Simulation summary

Task: estimate the GW (G0W0 from PBE) result for Al3PAs2 (space group I-4m2) (+3.6% uniaxial strain along [001], other dimensions held).
Answer: theoretical smallest direct gap 2.620 eV

Task: estimate the GLLB-SC result for InAlO3 (space group Imma) (+2% biaxial strain in the (010) plane).
Answer: theoretical smallest direct gap 3.455 eV

Q: What does r2SCAN give for HfSn3O8 (space group Immm)?
A: The theoretical smallest direct gap is 2.486 eV.

Task: estimate the SCAN result for LiNbO₃ (space group C2/m).
Answer: theoretical smallest direct gap 4.140 eV
In experiments on LiNbO3 (R3c), the smallest direct gap is 4.12 eV (optical absorption).

Task: estimate the AM05 result for θ-Al2O3 (space group C2/m) (+1.5% shear strain between [010] and [100]).
Answer: theoretical smallest direct gap 4.738 eV
Experiment gives unstrained Al2O3 (α (sapphire), R-3c) a band gap of 8.8 eV.

Task: estimate the HSE06@PBE result for ordered Cd₀.₅Zn₀.₅S₀.₅Se₀.₅ (space group P3m1) (lattice parameters set to HgZnSSe values).
Answer: theoretical smallest direct gap 2.098 eV
In the lab, Cd0.5Zn0.5S0.5Se0.5 (wurtzite, P63mc) shows a band gap of 2.43 eV (film, 300 K, optical transmission).

Task: estimate the HSE06 result for Sc₂In₂AlGaN₆ (space group Cm).
Answer: theoretical smallest direct gap 2.777 eV

Q: What does HSE06 give for ordered PbS₀.₅Se₀.₅ (space group P4/nmm) (+1.5% (001) biaxial strain)?
A: The theoretical smallest direct gap is 0.945 eV.
As measured, unstrained PbS0.5Se0.5 (alloy, Fm-3m) has a band gap of 0.33 eV (300 K).

Q: What does HSE06 give for cubic SrTiO₃ (space group Pm-3m) ((001) plane strained biaxially by -4.5%, remaining dimensions unchanged)?
A: The theoretical smallest direct gap is 3.700 eV.
In experiments on unstrained SrTiO3 (cubic perovskite, Pm-3m), the smallest direct gap is 3.77 eV (single crystal, 300 K, spectroscopic ellipsometry).

Task: estimate the HSE06 result for ordered Si₀.₅Ge₀.₅ (space group Imm2).
Answer: theoretical smallest direct gap 1.121 eV

Q: What does GW (G0W0 from PBE) give for In2GaP3 (space group Imm2) (+6.75% shear strain between [010] and [001])?
A: The theoretical smallest direct gap is 1.233 eV.

Q: What does PBE0@PBE give for SnHf3O8 (space group P3m1) (+1.5% biaxial strain in the (0001) plane)?
A: The theoretical smallest direct gap is 6.326 eV.